DFT results

r²SCAN run on Sr1 Zn5 [P6/mmm], at the lattice parameters of CaZn5 finished: N(E) within ~0.2 eV of EF = 0.320 states/eV per atom
WC run on Co1 Ge3 Ni3 Si1 [Pm], +2.25% shear, axes [100] and [010] finished: N(E) within ~0.2 eV of EF = 0.301 states/eV per atom
PBE+D3(BJ) run on 1T-NbS2 finished: N(E) within ~0.2 eV of EF = 0.546 states/eV per atom, Fermi velocity averaged over the Fermi surface = 4.807 10⁵ m/s
PBEsol run on C3 Ge2 Si4 Sn1 [R3m] finished: N(E) within ~0.2 eV of EF = 0.164 states/eV per atom
PBEsol run on Co2 Fe1 Mn1 Ni4 [Pmm2], +2.25% biaxial strain parallel to (001) finished: N(E) within ~0.2 eV of EF = 1.023 states/eV per atom, spin polarization P close to the Fermi level = -12.68 %, largest atomic spin magnetic moment = 2.856 μB, average in-plane stress (σxx + σyy)/2 (tensile > 0) = 4.715 GPa
AM05 run on RbSr3AsSe2 [P4/mmm], -2% biaxial strain in the (001) plane finished: N(E) within ~0.2 eV of EF = 0.234 states/eV per atom, ΔE vs. the undeformed cell = 6.949 meV/atom, average in-plane stress (σxx + σyy)/2 (tensile > 0) = -1.559 GPa
PBE run on ReRu3 [P63/mmc], +0.75% biaxial strain in the (10-10) plane finished: N(E) within ~0.2 eV of EF = 0.692 states/eV per atom
r²SCAN run on Ti6GaBSb [P-6], at 8 GPa finished: N(E) within ~0.2 eV of EF = 0.562 states/eV per atom
PBE run on Mn3 Pt1 [Pm-3m] (remark: not the ground state) finished: N(E) within ~0.2 eV of EF = 1.178 states/eV per atom, spin polarization P close to the Fermi level = 15.70 %, largest atomic spin magnetic moment = 0.670 μB; vs experiment: ordered moment 3 μB (for Mn, give or take 0.3, at 77 K, by neutron diffraction, on a powder)
RPBE run on ZrWSi [Ima2] finished: N(E) within ~0.2 eV of EF = 0.576 states/eV per atom
PW91 run on antifluorite Mg2Sn [Fm-3m] finished: N(E) within ~0.2 eV of EF = 0.079 states/eV per atom
PBEsol run on Co3 Ge2 Hf3 Si1 [P-62m] finished: N(E) within ~0.2 eV of EF = 0.701 states/eV per atom, spin polarization P close to the Fermi level = 0.74 %, largest atomic spin magnetic moment = 0.126 μB
MS2 run on Ag [C2/m], -1.2% biaxial strain parallel to (001) finished: N(E) within ~0.2 eV of EF = 0.270 states/eV per atom, Fermi velocity averaged over the Fermi surface = 14.03 10⁵ m/s
vdW-DF2 run on Mo1 Re1 S2 Te2 [P3m1], -0.8% axial strain in the [0001] direction finished: N(E) within ~0.2 eV of EF = 0.453 states/eV per atom
PBEsol run on Au1 Ni1 Sn8 [C222] finished: N(E) within ~0.2 eV of EF = 0.389 states/eV per atom, arithmetic mean of the Voigt and Reuss shear moduli = 24.89 GPa, VRH Young's modulus = 66.25 GPa
revPBE run on Au2 Mo1 O6 Ti1 [P4/mmm] (remark: doubtful) finished: N(E) within ~0.2 eV of EF = 0.211 states/eV per atom
optB88-vdW run on ZrTiSi2 [Pmn21] finished: N(E) within ~0.2 eV of EF = 0.305 states/eV per atom
optB88-vdW run on YScSb4 [Amm2] finished: N(E) within ~0.2 eV of EF = 0.530 states/eV per atom
r²SCAN run on O6 Re1 W1, 2D sheet finished: N(E) within ~0.2 eV of EF = 0.213 states/eV per atom
PBE run on Li2IrFeO4 [R-3m], at 1.5 GPa (remark: doubtful: the run may have ended in a false, metastable or unconverged electronic or spin state) finished: N(E) within ~0.2 eV of EF = 0.966 states/eV per atom, spin polarization P close to the Fermi level = 4.55 %, largest atomic spin magnetic moment = 1.904 μB
rSCAN run on BaAu5 [P6/mmm], +4.5% uniaxial strain along [1-100], other dimensions held (remark: doubtful: the k-mesh, or the interpolation on it, may be too coarse) finished: N(E) within ~0.2 eV of EF = 0.445 states/eV per atom
LDA run on Fe1 Ge1 Ni2 [P4/mmm], -2% biaxial strain parallel to (001) (remark: not the ground state) finished: N(E) within ~0.2 eV of EF = 0.813 states/eV per atom, Fermi velocity averaged over the Fermi surface = 1.770 10⁵ m/s, spin polarization P close to the Fermi level = -72.70 %, largest atomic spin magnetic moment = 1.914 μB
LDA run on Al3 In1 [Pm-3m], -0.75% biaxial strain parallel to (111) finished: N(E) within ~0.2 eV of EF = 0.435 states/eV per atom, Fermi velocity averaged over the Fermi surface = 12.28 10⁵ m/s, ΔE vs. the undeformed cell = 0.554 meV/atom, average in-plane stress (σxx + σyy)/2 (tensile > 0) = -0.760 GPa
r²SCAN run on As1 Nb1 [Fm-3m] finished: N(E) within ~0.2 eV of EF = 0.866 states/eV per atom, Fermi velocity averaged over the Fermi surface = 5.698 10⁵ m/s, energy relative to the I41md phase = 451.5 meV/atom
LAK run on Ga1 In1 [Pm-3m] finished: N(E) within ~0.2 eV of EF = 0.407 states/eV per atom
PBE run on YPdZnAl [F-43m] finished: N(E) within ~0.2 eV of EF = 0.416 states/eV per atom, Fermi velocity averaged over the Fermi surface = 5.969 10⁵ m/s, arithmetic mean of the Voigt and Reuss shear moduli = 14.15 GPa, VRH Young's modulus = 40.40 GPa, c11 = 117.2 GPa, c12 = 80.64 GPa
PBE+SOC run on TiTa [Pm-3m] finished: N(E) within ~0.2 eV of EF = 1.878 states/eV per atom, Fermi velocity averaged over the Fermi surface = 3.708 10⁵ m/s
PBE run on Ni1 O3 Sc1 [P4mm], under 3 GPa finished: N(E) within ~0.2 eV of EF = 0.281 states/eV per atom
r²SCAN+rVV10 run on Zr2InC MAX phase, +3% biaxial strain parallel to (0001) finished: N(E) within ~0.2 eV of EF = 0.272 states/eV per atom
r²SCAN run on Fe1 Li1 P1 [P4/nmm], +3% axial strain in the [001] direction finished: N(E) within ~0.2 eV of EF = 0.489 states/eV per atom, ΔE vs. the undeformed cell = 3.659 meV/atom, stress along the uniaxial loading direction (positive for tension) = 2.804 GPa
PBE run on La1 Pb3 [Pm-3m], at the lattice parameters of LaSn3 (remark: doubtful) finished: N(E) within ~0.2 eV of EF = 0.600 states/eV per atom, Fermi velocity averaged over the Fermi surface = 5.500 10⁵ m/s
PBE+D3(BJ) run on In2 Sb2 Se1 Te5 [Cm], at the lattice parameters of Bi2Sb2SeTe5 (remark: doubtful) finished: N(E) within ~0.2 eV of EF = 0.170 states/eV per atom